First-principles data

* Mn2O3 [Iba2]: r²SCAN+U maximum magnetic moment on an individual atom 3.27 Bohr magnetons, μ_0M_s 0.00 T, energy gain of the FM state over the most stable alternative spin configuration -28 meV per magnetic atom; vs lab value: Mn2O3 (Pbca): ordered moment = 3.1 μB (for Mn, 2 K, neutron powder diffraction)